Pd6Zn2B, thin (111)-oriented layer, ca. 9 Å thick, in the ordered crystal's own setting, outermost Pd sites occupied by Pt
functional: PBEsol
vacuum work function: 5.5 eV

Zr2ZnAl (space group No. 139), (100)-oriented surface, slab thickness = 8.6 Å
functional: r2SCAN
average nearest-neighbour interatomic distance: 2.880 Å
geometric slab thickness excluding atomic radii: 6.502 Å
shortest nearest-neighbor distance: 2.860 Å

germanium dioxide (space group No. 62), substitutional In on the Ge site, 1 out of 8
functional: TPSS
calculated width of the largest electronic gap close to E_F: 2.557 eV
calculated energy gap between occupied and unoccupied states: 0.000 eV
measured: undoped GeO2 (rutile, P42/mnm): band gap 4.68 eV (10 K, optical absorption)

HfTi6Sn4 (space group R-3m), neutral Ti-on-Hf antisite, 44-atom cell, from the pure elements
functional: PET-OMat-S (machine-learned potential)
defect formation energy: 0.4 eV

Ba2AgGa3 (space group No. 69)
functional: BEEF-vdW
near-Fermi-level density of states (DOS, window half-width ≈ 0.4 eV): 0.713 states/eV per atom

MgZr3C2 (space group No. 194)
functional: HSE06
near-Fermi-level density of states (DOS, window half-width ≈ 0.4 eV): 0.409 states/eV per atom

ordered YAs0.2Sb0.8 (space group No. 139), (110)-oriented surface, slab thickness = 12.1 Å
functional: r2SCAN+rVV10
vacuum work function: 4.1 eV

ordered WSSe0.5Te0.5 (space group No. 8), 2D sheet, 1 layer thick
functional: N12-SX
remark: doubtful
IP: 5.7 eV

Ta3Pd (space group No. 65), (100)-oriented surface, slab thickness = 5.2 Å
functional: EAM (force field)
surface energy σ: 2.1 J m⁻²

NiCuF6 (space group R-3), (11-20) surface, 9.7 Å film
functional: HSE06
maximum local spin moment: 2.209 μ_B

CuZn (space group No. 166), substitutional Hf on the Zn site, +1.5% biaxial strain in the (111) plane, 1/16 doping
functional: PBEsol
a: 4.182 Å
lattice parameter c: 5.070 Å
average distance from the dopant site to its 8 nearest neighbors: 2.644 Å
relative change in mean atomic volume: 1.297 %

FeCoNi3 (space group No. 156), substitutional Ga on the Ni site (site 6 of 6), 16.7% Ga-doped
functional: PBEsol+DMFT
maximum long-time d-shell magnetic moment in the paramagnetic phase: 1.959 μ_B
largest unscreened (instantaneous) d-shell local moment: 2.453 μ_B

CaSe2O5 (space group C2/c), (001) surface, 10.7 Å film
functional: HSE06
calculated min. direct gap: 4.981 eV

ScTi15In4C8P4 (space group P3m1)
functional: r2SCAN
a: 6.344 Å
lattice parameter c: 12.87 Å

inverse trirutile Cr2WO6 (space group P42/mnm), (100) surface, 9.1 Å film
functional: PBEsol+DMFT
remark: not the ground state
calculated band gap E_g: 1.3 eV

CaBiO3 (space group C2/c), neutral Bi vacancy (site 1 of 2), 40-atom cell, from the pure elements
functional: LDA
remark: doubtful: it includes the strain energy of another functional's geometry
defect formation energy: 5.8 eV

ordered Mg0.25Cd0.625Hg0.125Te (space group No. 8), neutral Hg antisite on the Te site (site 1 of 6), calculated in a cell of 32 atoms
functional: M06-SX
remark: doubtful: the k-points may have missed a band edge, or a crossing of bands
calculated width of the largest electronic gap close to E_F: 0.315 eV
calculated energy gap between occupied and unoccupied states: 0.315 eV

PdNiZnIn (space group No. 216)
functional: vdW-DF-cx
near-Fermi-level density of states (DOS, window half-width ≈ 0.2 eV): 0.471 states/eV per atom
⟨v_F⟩: 7.418 10⁵ m/s

TaW5Mo2 (space group No. 55), neutral missing W atom (site 3 of 3), 32-site supercell, all Δμ = 0 relative to the elemental phases
functional: r2SCAN
remark: doubtful
defect formation energy: 3.9 eV

Co3NiCu10 (space group No. 5)
functional: EAM (force field)
average volume per atom: 12 Å³/atom

La3Mn4Sn4 (space group Immm)
functional: r2SCAN
remark: not the ground state
near-Fermi-level density of states (DOS, window half-width ≈ 0.4 eV): 0.657 states/eV per atom
spin polarisation near the Fermi level: -62.99 %
maximum local spin moment: 4.202 μ_B

GeBi2Se4 (space group No. 166), neutral Ge antisite on the Bi site, (0001) biaxial strain ε = +0.8% (indexed on the ordered crystal's axes), 28 atoms per cell, elemental reference states
functional: optB88-vdW
remark: doubtful: it includes the strain energy of another functional's geometry
defect formation energy: -0.5 eV

Sc8BiSb5 (space group No. 82)
functional: r2SCAN
near-Fermi-level density of states (DOS, window half-width ≈ 0.4 eV): 0.956 states/eV per atom

TaVPd6 (space group P4/mmm), Nb substituting for Ta, 1 in 4
functional: r2SCAN
ΔE_sub: 0.3 eV